Simulation summary

Formula & Symmetry & expt. & Functional & Result \\
\hline
Cs$_2$HgSn$_3$S$_8$ & P2$_1$2$_1$2$_1$, no. 19 & a = 7.667, b = 12.341, c = 17.901 Å (293 K, diffraction, on the paper's own axes) & vdW-DF2 & lattice constant a 7.960 angstrom; lattice constant b 12.740 angstrom; cell length c 18.738 angstrom \\
A15 Ti$_3$Ir & Pm-3n, no. 223 & - & PBE & heat of formation -0.57 eV atom⁻¹ \\
elemental silicon (Si) & - & smallest direct gap 3.5 eV (approximate value) & PBE0 & computed smallest direct gap 3.96 eV \\
SrFe12O19 & P63/mmc & smallest direct gap 1.7 eV & r2SCANh & computed band gap E$_g$ 2.16 eV \\